First-principles data

1. face-centered cubic Co: AM05 electronic DOS in a window of about ±0.4 eV centered on the Fermi energy 1.078 states/eV per atom, near-E_F spin polarization -65.30 %, highest spin moment of any atom 1.688 μ_B; vs measured: Co (cubic close-packed (fcc), nanocrystalline, Fm-3m): ordered moment = 1.8 μB (film, 21.6 nm, for Co, 300 K, SQUID magnetometry)
2. CaZn2As2 [P-3m1]: PET-OMAD-S (machine-learned potential) volume 20 Å³ per atom; vs measured: volume = 21.03 Å³/atom (diffraction)
3. monoclinic Bi1 Sb1 Se1 Te2 [P2/m, #10], atomically thin sheet, N = 2 layers: PBE+D3(BJ) ionisation energy 4.9 eV
4. CdSnI4 [C2/m]: HSE06@PBE theoretical band gap E_g 2.2 eV
5. rhombohedral Co1 Ni1 Si4 [R-3m, #166], Ge_{Si} center (10-fold site), sublattice concentration 1/16: SevenNet-l3i5 (machine-learned potential) substitutional energy 0.6 eV
6. monoclinic Au1 Pd1(001) surface [P2/m, #10], film 11.5 angstroms in thickness: PBE (remark: doubtful) electronic DOS in a window of about ±0.2 eV centered on the Fermi energy 0.717 states/eV per atom
7. orthorhombic ordered Sn0.5Ge0.5Se [Pmc2_1, #26], Ge_{Sn}[0] center, supercell size: 32 atoms: rVV10 theoretical largest E_g near the Fermi energy 0.683 eV, theoretical occupied-unoccupied gap 0.683 eV
8. monoclinic Nb1 Se4 W1 [Cm, #8], atomically thin sheet, N = 2 layers: PBE work function Φ 5.4 eV